RbScTe2 (R-3m) | DFT-r2SCAN | lattice parameter along the a axis: 4.336 Å | cell parameter along the c axis: 25.35 Å | density ρ: 4.654 g cm⁻³ | mean NN distance: 3.137 Å
Y2CrN (#166), (0001) biaxial strain, ε = +3% | MS-B86bl | volume per atom: 22 Å³ per atom
RbNa4AuP2 (#166) | DFT-HSE06 | formation energy per atom: -0.5 eV/atom
rock-salt YSe (#225) | DFT (LDA) | calculated energy band gap: 0.0 eV [expt.: band gap = 0 eV (a metal, no gap)]
La2InN (#194) | DFT (LDA) (remark: doubtful: it includes the strain energy of another functional's geometry) | formation energy per atom: -1.0 eV/atom
Sn2PbSi5 (#35), lattice fixed to that of Sn2GeSi5 | DFT-r2SCAN | mean NN distance: 2.425 Å | avg. NN distance at the Pb site (4 neighbors): 2.634 Å
SnGe4SSe4 (R3m), -2% uniaxial strain along [0001] | DFT (LDA) (remark: doubtful: it relaxed to a cell whose proportions differ from the given one's by over 8%) | volume per atom: 22 Å³ per atom
Si3N2O3 (Cmcm) | MACE-MPA-0 (machine-learned potential) | lowest optical-branch frequency at the BZ center (negative for an imaginary mode): -25.47 1/cm
V2WMo2 (#166) | SevenNet-l3i5 (machine-learned potential) | lowest optical-branch frequency at the BZ center (negative for an imaginary mode): 110.8 1/cm
InAl7As5P3 (R3m) | PET-OMat-S+D3(BJ) (machine-learned potential) | C44: 34.09 GPa | polycrystalline Poisson's ratio ν (Hill average): 0.277 | hardness (Vickers, empirical estimate): 5.890 GPa | polycrystalline P-wave velocity: 5.954 km s⁻¹ | polycrystalline shear wave velocity: 3.305 km s⁻¹ | Debye characteristic temperature from elastic data: 388.7 K
InGaAl4P6 (P3m1) | WC | calculated smallest valence-to-conduction band gap at the same k-point: 1.149 eV
BaSrIn (#216) | rSCAN | mean density of states in a window of roughly ±0.2 eV centred on EF: 1.380 states/eV per atom | mean Fermi speed: 2.062 10⁵ m/s
Cd3HgZn3Te7 (#160) | DFT-r2SCAN | lowest optical-branch frequency at the BZ center (negative for an imaginary mode): 16.10 1/cm
Ba2SrSeO6 (#225) | PET-OMAD-S (machine-learned potential) | bulk modulus B: 113 GPa
Hg4S2SeTe (Cm) | DFT-PBEsol | density ρ: 7.863 g cm⁻³ | lattice constant b: 4.315 Å | β (conventional cell): 117.4 deg | avg. NN distance at the Hg site (4 neighbors): 2.646 Å
half-Heusler TiIrAs (#216) | DFT-r2SCAN | lowest optical-branch frequency at the BZ center (negative for an imaginary mode): 201.4 1/cm | κl,avg (300 K): 25.54 W/mK | lattice thermal conductivity (κxx + κyy + κzz)/3 at 300 K with one isotope per element: 25.93 W/mK
LaAl (#221) | DFT (LDA) | volume per atom: 26 Å³ per atom
Cd4MgSe5 (#119) | DFT-PBEsol (remark: doubtful) | static dielectric constant: 10
Heusler TiRu2Al (Fm-3m) | DFT-PBEsol (remark: without LO-TO splitting) | top zone-centre optical mode: 331 1/cm
α-Bi, -1.5% uniaxial strain parallel to [1-100] | HSE12s | calculated energy band gap: 0.0 eV [expt.: unstrained Bi (R-3m): smallest direct gap = 0.01 eV (semimetal, gap at L point, approximate)]
Ru2Cu (I4/mmm), on the lattice of Ru2Pt | DFT-PBEsol | bulk resistivity at room temperature: 10 μΩ-cm
TiSiO4 (I41md) | HISS | hole conductivity effective mass (directional harmonic mean): 1.476 m_e
YAgSn2S4 (P2/m) | DFT-r2SCAN | lattice parameter along the a axis: 6.851 Å | lattice constant b: 4.019 Å | cell parameter along the c axis: 7.114 Å | density ρ: 5.047 g cm⁻³ | mean NN distance: 2.803 Å | β (conventional cell): 109.2 deg
geikielite (MgTiO3) (R-3) | DFT (LDA) | volume per atom: 10 Å³ per atom [expt.: volume = 10.25 Å³/atom (diffraction)]